Calculated properties

Formula; Symmetry; Case; Theory; Remark; Result; expt.
tetragonal Ta8VCr3Fe4; P4/mmm; -; PBEsol; -; "density of states within about 0.4 eV of the Fermi level 0.757 states/eV per atom; spin polarisation near the Fermi level 7.23 %; largest spin moment on one atom 0.487 μB; energy of mixing from Ta2CrFe and Ta2VFe in the Pm-3m structure 6.003 meV/atom"; -
orthorhombic strontium hafnium oxide; Pnma; Ca dopant on a Hf site, 1-in-8 replacement; DD-r²SCANH; -; "calculated widest gap near the Fermi level 5.381 eV; calculated gap between filled and empty levels 0.000 eV; net spin moment of the cell 2 μB; largest spin moment on one atom 0.420 μB"; SrHfO3 (Pnma): band gap 6.1 eV (film, spectroscopic ellipsometry)
Hf2Co4Ga3; C2/m; (001) surface, 7.8 Å film; r²SCAN; doubtful; largest spin moment on one atom 1.270 μB; -
monoclinic AlGaS2I2; Pc; -; LDA; -; mean electron mass 0.35 electron masses; -
tetragonal Cd5S4Se; I-4; -; r²SCAN; -; energy of formation -0.78 eV per atom; -
tetragonal CuZrP2; P4/nmm; -; vdW-DF3-opt1; -; density of states within about 0.4 eV of the Fermi level 0.294 states/eV per atom; -
monoclinic Zn4Ga5Al2; C2/m; (100) surface, 10.4 Å thick; optB86b-vdW; doubtful: it includes the strain energy of another functional's geometry; surface energy 0.63 J/m²; -
NaCrSe2; P-3m1; Ni substituting for Cr, 1 in 9; r²SCAN; -; "net spin moment of the cell 25 μB; largest spin moment on one atom 3.076 μB"; -
tetragonal CaRhGa3; I4mm; (100) surface, 10.5 Å thick; PBEsol; -; work function 3.93 eV; -
tetragonal MgAg2SnTe4; I-4; Ga dopant on a Sn site, 1-in-5 replacement; r²SCAN; -; substitution energy -0.06 eV; -
cubic Rb2NaCrCl6; Fm-3m; vanadium dopant on a Cr site, 1-in-4 replacement; vdW-DF-cx; -; "calculated widest gap near the Fermi level 0.873 eV; calculated gap between filled and empty levels 0.000 eV"; -
orthorhombic In3Al2PAs4; Imm2; (100) surface, 8.3 Å thick; SevenNet-0 (machine-learned potential); -; surface energy 0.47 J/m²; -
orthorhombic Zr2Ir3PtSi4; C222; -; PBEsol; -; density of states within about 0.4 eV of the Fermi level 0.385 states/eV per atom; -
AgCd2GaO4; I-42m; (100) surface, 5.1 Å film; PBEsol; -; electron affinity 5.51 eV; -
In3Ga2Al3As8; Cm; neutral Ga-on-In antisite (site 3 of 3), 48-atom cell, from the pure elements; SCAN+rVV10; doubtful: it includes the strain energy of another functional's geometry; defect formation energy -0.21 eV; -
tetragonal NbNi; P4/mmm; (110) surface, 9.6 Å thick; r²SCAN; -; "mean distance to the nearest neighbour 2.618 Å; distance between the film's outermost nuclei 7.749 Å; shortest distance between two atoms 2.558 Å"; -